Computed values

A Ga substitutional on Co in A15 V₃Co (Ga doping level: 12.5%) was studied in PBEsol, where its lattice parameter along the a axis equals 4.620 Å, its mean dopant–neighbour distance over the 12 closest atoms equals 2.621 Å and its atomic volume change ΔΩ/Ω_0 equals 1.109 %.
A nanosheet of CdSn₅O₆ (Pmm2, No. 25) (2-layer-thick film) was studied in LDA (remark: doubtful), where its EA equals 3.75 eV.
Within r2SCAN+D3(BJ), Mg₂Cu₂SnSb (Pmn2₁, No. 31) is found to have a mean density of states in a window of roughly ±0.4 eV centred on E_F of 0.248 states/eV per atom.
When PbS0.5Se0.5 (alloy, Fm-3m) is measured, the band gap is 0.33 eV (300 K). Pb2SSe (R-3m) was studied in HSE06@PBE, where its theoretical band-gap energy equals 0.57 eV.
Within PBE, a (110)-oriented surface of NiCoPtAl₃ (P4mm, No. 99) (t_film = 4.1 Å) is found to have a mean density of states in a window of roughly ±0.2 eV centred on E_F of 0.851 states/eV per atom.
Within PET-OMat-S (machine-learned potential), CaIn2Si2 (P4mm) is found to have a Voigt–Reuss–Hill shear modulus of 22.41 GPa, a polycrystalline Young's modulus (Hill) of 57.16 GPa, an elastic stiffness c11 of 70.66 GPa, an elastic stiffness c12 of 30.32 GPa, an elastic stiffness c13 of 27.14 GPa and an elastic stiffness c33 of 70.83 GPa.
YF₃ (P3̄m1, No. 164) was studied in AM05, where its theoretical minimum direct band gap equals 7.777 eV.
Within PBE0@PBE, a slab model of the (010) surface of CaF₂ (about 8 Å thick, with hydrogen in place of the outermost fluorine) is found to have a theoretical band-gap energy of 5.46 eV.
Within PBE0@PBE, a nanosheet of ordered In₀.₅Ga₀.₅Se (P3m1, No. 156) (3-layer-thick film) is found to have a theoretical band-gap energy of 2.06 eV.
The (100) surface of TiTaGe2Si2 (C2) (8.5 Å film) was studied in PET-OMAD-S (machine-learned potential), where its surface energy equals 1.84 J/m².
Within LDA, a slab model of the (112̄0) surface of InGaNAs (thickness ≈ 7 Å, indices referred to the ordered cell, Sb substituted for the outermost As) is found to have a theoretical band-gap energy of 0.17 eV.
A (110)-oriented surface of chalcopyrite CuAlTe₂ (t_film = 8.5 Å) was studied in PBEsol, where its surface energy equals 0.41 J/m².